Calculated properties

PtV4 (C2/m) was studied in HSE06, where its calculated band gap equals 0.00 eV.
CaMg5P4 (P-3m1) was studied in DD-PBE0, where its calculated band gap equals 2.00 eV.
c-hafnium dioxide was studied in HSE06, where its calculated band gap equals 5.41 eV. In the lab, HfO2 (phase not stated) shows a band gap of 5.55 eV.
AlC2Ta3 (P6_3/mmc) (+1.5% uniaxial strain along [1-100]) was studied in WC, where its calculated band gap equals 0.00 eV.
As2BiGa4P (I-4) (-0.8% biaxial strain in the (110) plane) was studied in r²SCAN, where its calculated band gap equals 0.39 eV.
Within vdW-DF3-opt2, AlAs3In2 (Imm2) (remark: doubtful: the gap is so narrow that the bands may be crossed or inverted) is found to have a calculated band gap of 0.08 eV.
SrMn2H6 (P6/mmm) was studied in HSE06, where its calculated band gap equals 0.00 eV.
Within HSE06, half-Heusler YNiBi (F-43m) (at 2 GPa) (remark: doubtful: the run may have ended in a false, metastable or unconverged electronic or spin state) is found to have a calculated band gap of 0.36 eV.
Within HSE06, Al2AsInP2 (I-4m2) is found to have a calculated band gap of 2.20 eV.
Within GGA-PBEsol, N5Nb2TiV2 (P3m1) is found to have a calculated band gap of 0.00 eV.
Within r2SCANh, titanium diselenide (P2_1/c) (remark: doubtful) is found to have a calculated band gap of 0.55 eV. Measurements on TiSe2 (P-3m1) find a band gap of 0.07 eV.
BrCs2Hg (Cmcm) was studied in BEEF-vdW, where its calculated band gap equals 0.00 eV.
AlInSb2 (P3m1) (-2.25% biaxial strain in the (0001) plane) was studied in GW (G0W0@PBEsol), where its calculated band gap equals 0.94 eV.
Ti3Zn2Ga (P-3m1) (on the lattice of Sc3Zn2Ga) was studied in HSE06, where its calculated band gap equals 0.00 eV.
MgSe4V2 (C2/m) was studied in GGA-PBEsol, where its calculated band gap equals 0.00 eV.
NbPdSi (I4mm) was studied in HSE06, where its calculated band gap equals 0.00 eV.